Within PET-OMat-S (machine-learned potential), Al5N2Sb3 [Imm2, orthorhombic] is found to have an energy of formation of -0.32 eV/atom.
ReAlGe [P4/nmm] was studied in DFT (r2SCAN), where its volume equals 14.3 Å³/atom.
Within PET-MAD-S 1.6 (machine-learned potential), tantalum ruthenium nitride (Ta3RuN4) [P-3m1, trigonal] is found to have a volume of 10.5 Å³/atom.
Within revTPSS, iron diantimonide [Pnnm, orthorhombic] is found to have a density of states within about 0.2 eV of the Fermi level of 0.248 states/eV per atom.
InB3N3P [R3m, rhombohedral] was studied in DFT (r2SCAN), where its hole mass (harmonic mean over directions) equals 0.364 m_e.
Within PET-MAD-S 1.6 (machine-learned potential), YPb2 intermetallic [Cmcm, orthorhombic] ((100) biaxial strain, ε = -1.5%) (remark: without LO-TO splitting) is found to have a top optical phonon of 148 cm-1.
IrRuCu2Al4 intermetallic [P3m1, trigonal] was studied in r2SCAN+SOC, where its volume equals 14.4 Å³/atom.
HfZrCSb [P6_3mc, hexagonal] was studied in r2SCAN+rVV10, where its volume equals 17.6 Å³/atom.
lithium potassium indium chloride (Li2KInCl6) [R-3, rhombohedral] was studied in DFT-PBEsol, where its bulk modulus equals 16 GPa.
Within DFT-PBEsol, FePd2Cu intermetallic [P4/mmm, tetragonal] ([001] axis strained uniaxially by +0.75%) is found to have a lowest optical phonon at the zone centre (negative if imaginary) of 108.7 cm⁻¹.
strontium hafnium lead oxide (Sr4HfPbO8) [P2/m, monoclinic] (+6.75% shear deformation between [001] and [010]) was studied in DFT (LDA), where its energy relative to the unstrained cell equals 13.79 meV/atom and its shear stress equals 4.457 GPa.
Within hybrid DFT (HSE06), Ti3Rh [Fm-3m] (remark: not the ground state) is found to have a calculated band gap of 0.00 eV.
potassium beryllium arsenide (K4BeAs2) [R-3m, rhombohedral] was studied in DFT (r2SCAN), where its density equals 2.177 g/cm³, its mean distance to the nearest neighbour equals 2.813 Å, its lattice constant a equals 5.674 Å, its lattice constant c equals 25.87 Å and its mean distance from the K site to its first shell of neighbours equals 3.843 Å. Experiment gives it a = 5.681, c = 25.8 Å (diffraction).
Within DFT-PBEsol, Mo3Ni intermetallic [Pm-3n, cubic] is found to have a lowest optical phonon at the zone centre (negative if imaginary) of 114.1 cm⁻¹, an electron-phonon coupling constant λ of 1.127 and an electrons' mean free path at 300 K of 1.984 nm.
Within DFT-PBEsol, α-vanadium pentoxide (remark: without LO-TO splitting) is found to have a top optical phonon of 1032 cm-1. Experimentally, it has a highest zone-centre phonon of 992 cm⁻¹ (Raman spectroscopy).
NbAuIn2 [P4/mmm] was studied in DFT-PBEsol, where its elastic constant C13 equals 105.9 GPa, its elastic constant C33 equals 183.0 GPa, its elastic constant C44 equals 62.33 GPa, its Drude plasma energy (mean over directions) equals 4.240 eV, its Drude plasma energy (in the basal plane) equals 4.197 eV and its Drude plasma energy (along c) equals 4.323 eV.
Ga2Al2N3As [P3m1] (+1% biaxial strain in the (0001) plane) was studied in DFT (LDA), where its density of states within about 0.2 eV of the Fermi level equals 0.126 states/eV per atom.
Y3NiCu2Al3 [P-62m] was studied in MACE-MPA-0 (machine-learned potential), where its lowest optical phonon at the zone centre (negative if imaginary) equals 107.3 cm⁻¹.
Rb3Ag2AuCl6 [C2/m] was studied in hybrid DFT (HSE06), where its elastic Debye temperature equals 69.45 K.
Within SCAN+rVV10, BaPdInGa [R3m] is found to have a calculated band gap of 0.00 eV.
Within MS0, Fe3Pt6MnNi2 intermetallic [C2/m, monoclinic] (remark: not the ground state; doubtful: it includes the strain energy of another functional's geometry) is found to have an energy of formation of -0.35 eV/atom.
tantalum carbide (Ta3C2) [R-3c, rhombohedral] was studied in DFT (r2SCAN), where its density equals 14.72 g/cm³, its mean distance to the nearest neighbour equals 2.161 Å, its lattice constant a equals 5.448 Å, its lattice constant c equals 14.92 Å and its mean distance from the Ta site to its 4 nearest neighbours equals 2.196 Å.
barium chromium fluoride (BaCrF6) [R-3m, rhombohedral] ((0001) biaxial strain, ε = +0.5%) was studied in r2SCAN+rVV10 (remark: doubtful: the run may have ended in a false, metastable or unconverged electronic or spin state), where its calculated band gap equals 0.00 eV.
strontium nickel arsenide (SrNi2As2) [P-3m1, trigonal] was studied in DFT-PBEsol, where its energy of formation equals -0.59 eV/atom.